* α-NaFeO2-type KBiSe₂: HSEsol a 4.223 Å, length of lattice vector c 22.891 Å; vs measured: a = 4.264, c = 23.029 Å (298 K, synchrotron powder diffraction)
* Sc3CrO6 (space group R-3): r2SCAN+rVV10 computed energy band gap 3.03 eV
* PbF₂ (space group Fm3̄m, cubic), geometry: r2SCAN: r2SCAN with independent particles and r2SCAN's gap, at 589 nm index of refraction (n) 1.90, birefringence Δn 0.000; vs measured: refractive index = 1.731 (β, high-frequency electronic limit, n infinity)
* beta-LiGaO₂: revPBE+D3 cell volume per atom 10.8 Å3/atom; vs measured: volume = 10.75 Å³/atom (diffraction)
* alpha-Ti₂O₃: DFT (r2SCAN) a 5.097 Å, length of lattice vector c 13.752 Å; vs measured: a = 5.139, c = 13.659 Å (D5_1)
* δ-AlO(OH) (space group Pmn2₁, orthorhombic): DFT (r2SCAN) elastic stiffness coefficient c44 174 GPa, elastic stiffness coefficient c66 134 GPa
* NaInSe₂ (space group R3̄m, rhombohedral), geometry: r2SCAN: an optimally tuned hybrid with spin-orbit coupling computed energy band gap 2.12 eV
* IrSe2 (space group Pnma): DFT-PBE cell volume per atom 20.2 Å3/atom; vs measured: volume = 19.35 Å³/atom (diffraction)
* zinc-blende CdSe (space group F4̄3m, cubic): AM05 bulk modulus B 49 GPa; vs measured: CdSe (wurtzite, P63mc): bulk modulus = 53 GPa
* TaCl₅ (space group C2/m, monoclinic): DFT-PBE (remark: it relaxed far from the starting structure) a 20.495 Å, unit-cell edge length b 19.064 Å, length of lattice vector c 6.644 Å, lattice angle β 91.19 °
* beta-K2SO4-type Tl₂SeO₄: r2SCANh computed energy band gap 4.54 eV
* NiB (space group Cmcm, orthorhombic), geometry: r2SCAN: RPA cohesion energy 5.08 eV atom⁻¹
* Heusler Co2FeGe (space group Fm-3m): B3LYP E_form -0.16 eV atom⁻¹; vs measured: formation enthalpy = -46 kJ/mol (give or take 0.022, at 298 K, by direct synthesis calorimetry)
* HoAu₂ (space group I4/mmm, tetragonal): DFT-PBE E_form -0.89 eV atom⁻¹
* sphalerite (ZnS): DFT-PBE highest Γ-point phonon frequency including LO-TO splitting 327 cm^-1, long-wavelength LO phonon frequency ωLO 327 cm^-1; vs measured: zone-centre LO phonon = 352 cm⁻¹ (zincblende, 298 K)
* LuNi₂B₂C (space group I4/mmm, tetragonal): HSEsol characteristic Debye temperature Θ 462 K; vs measured: Debye temperature = 360 K (calorimetric, specific heat)
* CdP4 (space group P21/c), on the r2SCAN structure: DD-r2SCANH with spin-orbit coupling computed minimum direct band gap 1.20 eV; vs measured: band gap = 1.15 eV (monoclinic, polycrystal, thermal gap from electrical measurements, resistivity and Hall constant)
* chalcopyrite TlCuSe₂: r2SCAN+D4 E_form -0.29 eV atom⁻¹; vs measured: formation enthalpy = -97.91 kJ/mol, or -0.2537 eV/atom (298 K, EMF)
* CeRhIn₅ (space group P4/mmm, tetragonal): PBE0 cell volume per atom 23.6 Å3/atom
* AlB2-type MgB₂: r2SCAN0 (remark: without LO-TO splitting) highest-frequency Γ mode without LO–TO splitting 757 cm^-1
* cubic RuSe₂, geometry: r2SCAN: r2SCAN0 computed minimum direct band gap 2.18 eV
* antifluorite Li₂Te: hybrid DFT (HSE06) E_form -1.17 eV atom⁻¹; vs measured: formation enthalpy = -85 kcal/mol (298 K)
* half-Heusler LiZnP: MS2 a 5.685 Å; vs measured: a = 5.76 Å
* Dy4GaSbS9 (space group Aea2): HSE06+D3 (remark: 4f levels left out) computed minimum direct band gap 3.14 eV; vs measured: band gap = 2.58 eV (orthorhombic)